Simulation summary

Formula, Space group, Case, Functional, Result, measured
AuInPd2, P4/mmm, -, GGA-PBEsol, electronic density of states near the Fermi level (within about 0.2 eV) 0.297 states/eV per atom; C11 161.8 GPa; C12 173.6 GPa; C13 145.3 GPa; C33 227.3 GPa; C44 65.82 GPa, -
Hf4RhGa, P4/mmm, -, HSE06 hybrid DFT, electronic density of states near the Fermi level (within about 0.2 eV) 0.402 states/eV per atom, -
TaIrCu4, F-43m, -, GGA-PBEsol, electronic density of states near the Fermi level (within about 0.2 eV) 0.249 states/eV per atom; Voigt–Reuss–Hill shear modulus 101.1 GPa; Hill Young's modulus EH 265.6 GPa; C11 389.6 GPa; C12 161.8 GPa; C44 93.35 GPa, -
Ag3Sb, Pmmn, -, MS0, electronic density of states near the Fermi level (within about 0.2 eV) 0.207 states/eV per atom, -
MnP-type platinum monosilicide, -, -, DFT-LDA, electronic density of states near the Fermi level (within about 0.2 eV) 0.222 states/eV per atom, -
tetragonal diplatinum silicide, -, biaxially strained by -2.4% in the (100) plane, r2SCAN meta-GGA, electronic density of states near the Fermi level (within about 0.2 eV) 0.277 states/eV per atom; avg. Fermi velocity vF 9.385 10⁵ m/s; E(ε) − E(0) 14.57 meV/atom; avg. in-plane stress (+ = tension) -6.219 GPa, -
Ga2PSb, P3m1, uniaxial [1-100] strain of -1%, optB88-vdW, electronic density of states near the Fermi level (within about 0.2 eV) 0.040 states/eV per atom, -
A15 vanadium-gallium, -, strained +5.4% in shear between [110] and [001], DFT-LDA, electronic density of states near the Fermi level (within about 0.2 eV) 1.623 states/eV per atom; E(ε) − E(0) 1.815 meV/atom; shear stress 1.188 GPa, -
TiHfSSe3, P3m1, -, GGA-PBEsol, electronic density of states near the Fermi level (within about 0.2 eV) 0.167 states/eV per atom, -
PdNi3Si2, P4mm, -, mBEEF, electronic density of states near the Fermi level (within about 0.2 eV) 0.152 states/eV per atom, -
Hf3Ti2In, Cmmm, external pressure of 3 GPa, BLYP, electronic density of states near the Fermi level (within about 0.2 eV) 1.256 states/eV per atom, -
Pt6AgSb, Fm-3m, -, WC, electronic density of states near the Fermi level (within about 0.2 eV) 0.757 states/eV per atom, -
TaMo2, Cmmm, -, GGA-PBEsol, electronic density of states near the Fermi level (within about 0.2 eV) 0.492 states/eV per atom; isotropically averaged Drude plasma energy 7.565 eV; orientationally averaged ρλ figure of merit 7.542 10⁻¹⁶ Ω m², -
Si4C3Ge, P-43m, external pressure of 1.5 GPa, WC+SOC, electronic density of states near the Fermi level (within about 0.2 eV) 0.133 states/eV per atom, -
SnSeTe, P63mc, -, r²SCAN+rVV10, electronic density of states near the Fermi level (within about 0.2 eV) 0.230 states/eV per atom, -
WCrSi2C4, P3m1, -, r2SCAN meta-GGA, electronic density of states near the Fermi level (within about 0.2 eV) 0.220 states/eV per atom; spin polarisation near the Fermi level 62.13 %; largest local spin magnetic moment μ_spin 2.077 μB, -
Pt, Fm-3m, +2% uniaxial strain along [111], r²SCAN+rVV10, "electronic density of states near the Fermi level (within about 0.2 eV) 1.721 states/eV per atom; avg. Fermi velocity vF 4.338 10⁵ m/s; isotropically averaged Drude plasma energy 8.980 eV; unscreened plasma energy in the basal plane 9.201 eV; bare c-axis plasma frequency ωp,c 8.521 eV; orientationally averaged ρλ figure of merit 3.620 10⁻¹⁶ Ω m²", "unstrained Pt (Fm-3m): plasma energy = 5.15 eV (Drude fit by eye to infrared optical constants), plasma energy = 6.6 eV (300 K, infrared Drude fit), plasma energy = 5.1 eV"
YCuPb5, P4/mmm, -, r²SCAN+rVV10+SOC, electronic density of states near the Fermi level (within about 0.2 eV) 0.440 states/eV per atom, -
VAu, P4/nmm, -, r²SCAN+SOC, electronic density of states near the Fermi level (within about 0.2 eV) 0.613 states/eV per atom; largest local spin magnetic moment μ_spin 0.816 μB; largest magnitude of the atomic orbital moment μL 0.003 μB, -
Ba2Cu3Al, Cm, -, GGA-PBEsol, electronic density of states near the Fermi level (within about 0.2 eV) 0.680 states/eV per atom; isotropically averaged Drude plasma energy 3.229 eV; orientationally averaged ρλ figure of merit 19.79 10⁻¹⁶ Ω m², -
Co2RhAl3, Cmmm, -, HSE06 hybrid DFT, electronic density of states near the Fermi level (within about 0.2 eV) 0.200 states/eV per atom, -
Ta6AlSi, Pm-3, -, BEEF-vdW, electronic density of states near the Fermi level (within about 0.2 eV) 1.274 states/eV per atom, -
Sn2TiTe6, C2/m, -, rev-vdW-DF2, electronic density of states near the Fermi level (within about 0.2 eV) 0.640 states/eV per atom, -
MnPtNi4, Cmmm, -, r2SCAN meta-GGA, electronic density of states near the Fermi level (within about 0.2 eV) 0.718 states/eV per atom; spin polarisation near the Fermi level -49.72 %; largest local spin magnetic moment μ_spin 3.798 μB, -